compound & space group & case & functional & remark & result & lab value \\
\hline
CuAu-ordered InGaSb$_{2}$ & P$\bar{4}$m2 & neutral Sb-on-In antisite ($\mathrm{Sb_{In}}$), periodic cell with 32 atoms & GGA-PBE & - & mean outward NN displacement Δr around the defect 0.116 Å; maximum host-atom displacement 0.124 Å & - \\
Cr2CoAl & F-43m & - & GGA-PBE & doubtful & enthalpy of formation 0.0 eV per atom & - \\
Ni & - & (0001) film, about 10 Å thick, with Co for the outermost Ni & vdW-DF2 & - & average DOS within approximately ±0.2 eV of the Fermi level 1.356 states/eV per atom; spin polarization P close to the Fermi level -77.89 %; largest on-site spin moment 1.726 μB & - \\
SnPbSTe & R3m & (11-20) surface, 4.4 Å film & GGA-PBE & - & average nearest-neighbor distance 2.746 Å; film thickness (nucleus to nucleus) 2.172 Å; minimum interatomic distance 2.618 Å & - \\
trigonal MgCuZnO$_{3}$ & P3m1 & - & GGA-PBEsol & - & lattice parameter a 3.213 Å; lattice parameter c 7.776 Å; volumetric mass density 4.807 g cm⁻³; average nearest-neighbor distance 1.949 Å; minimum interatomic distance 1.941 Å & - \\
zinc-blende AlAs(1 1 0) & F$\bar{4}$3m & d$_{slab}$ = 12.0 Å & revPBE+D3(BJ) & - & specific surface energy 1.1 J/m² & - \\
SnGe & P3m1 & - & GGA-PBEsol & - & average DOS within approximately ±0.4 eV of the Fermi level 0.153 states/eV per atom & - \\
pseudobrookite-type MgTi$_{2}$O$_{5}$(0 0 1) & - & d$_{slab}$ = 5.0 Å & revTPSS & - & VBM depth below vacuum 5.9 eV & - \\
1T-RhTe$_{2}$(10$\bar{1}$0) & - & d$_{slab}$ = 10.2 Å & GGA-PBEsol & - & specific surface energy 0.8 J/m² & - \\
tetragonal PbGe$_{3}$ & P$\bar{4}$m2 & neutral Ge vacancy ($\mathrm{V_{Ge}}$) (next to 2 Ge and 2 Pb), periodic cell with 32 atoms & GGA-PBE & - & average DOS within approximately ±0.4 eV of the Fermi level 0.321 states/eV per atom & - \\
hexagonal RhCo(11$\bar{2}$0) & P$\bar{6}$m2 & d$_{slab}$ = 5.3 Å & PET-OMat-S (machine-learned potential) & - & specific surface energy 2.4 J/m² & - \\
TiO$_{2}$-B(1 0 0) & - & d$_{slab}$ = 11.7 Å & SCAN & doubtful: it includes the strain energy of another functional's geometry & specific surface energy 0.9 J/m² & TiO2 (rutile, P42/mnm): mean surface energy 2.2 J/m² (calorimetry) \\
trigonal TaNb$_{3}$C$_{2}$ & P3m1 & F atom occupying a C lattice site ($\mathrm{F_{C}}$) (next to 3 Nb and 3 Ta), 1 of 8 replaced & GGA-PBE & - & lattice parameter a 3.141 Å; lattice parameter c 9.962 Å; ⟨d⟩ from the doped site to its 6 NNs 2.322 Å; volumetric strain based on volume per atom 0.580 % & - \\
rhombohedral MgZn$_{3}$O$_{4}$(11$\bar{2}$0) & R3m & d$_{slab}$ = 4.8 Å & GGA-PBE & - & computed lowest direct band-gap energy E$_{dir}$ 1.812 eV & Mg0.25Zn0.75O (alloy, wurtzite, P63mc): band gap 3.8 eV (film, 300 K, optical absorption) \\
orthorhombic PbSe & Cmcm & two-dimensional (2D) nanosheet, number of layers: 2 & HSE06@PBE & - & computed band-gap energy 1.6 eV & bulk PbSe (phase not stated): band gap 0.27 eV (300 K, at L point) \\
rhombohedral Ge$_{3}$Si$_{3}$N$_{8}$ & R$\bar{3}$m & neutral Si vacancy ($\mathrm{V_{Si}}$) (6-fold site), periodic cell with 28 atoms & GGA-PBE & - & mean outward NN displacement Δr around the defect 0.138 Å; maximum host-atom displacement 0.138 Å & - \\
Al2SeS & - & neutral S vacancy in a sheet, 36-atom cell, from the pure elements & GGA-PBEsol & - & E$_{form}$ 3.6 eV & - \\
W2MoGe2Si4 & Cm & neutral Si vacancy (next to 2 Ge, 3 Si and 5 W), 27-atom cell & GGA-PBEsol & - & average DOS within approximately ±0.4 eV of the Fermi level 0.350 states/eV per atom & - \\
hexagonal BN & P$\bar{6}$m2 & two-dimensional (2D) nanosheet, number of layers: 3 & DFT-LDA & - & cleavage energy E$_{cl}$ 0.2 J/m² & - \\
orthorhombic SrLa$_{3}$Si$_{8}$ & C222 & - & MACE-MPA-0 (machine-learned potential) & - & modulus of rigidity (Hill average) 36.60 GPa; Hill-averaged Young's modulus 94.06 GPa; highest zone-center phonon frequency of the computed cell 365.0 1/cm; mixing energy relative to SrSi$_{2}$ and LaSi$_{2}$ in the I41/amd structure 15.81 meV atom⁻¹ & - \\
monoclinic Sn$_{2}$PbSiGe$_{4}$ & Pm & - & PET-MAD-S 1.6 (machine-learned potential) & - & transverse wave speed c$_{T}$ in a polycrystalline solid 2.254 km s⁻¹; Debye characteristic temperature from elastic data 246.5 K & - \\
tetragonal CoIr & P4/nmm & - & SevenNet-l3i5 (machine-learned potential) & - & enthalpy of formation 0.0 eV per atom & - \\
orthorhombic In$_{2}$TeS(1 0 0) & Pmn2$_{1}$ & d$_{slab}$ = 8.4 Å & GGA-PBE & - & VBM depth below vacuum 5.3 eV & - \\
delta′-Ti2N & I41/amd & (110) surface, 4.4 Å film & vdW-DF-cx & - & work function φ 3.4 eV & - \\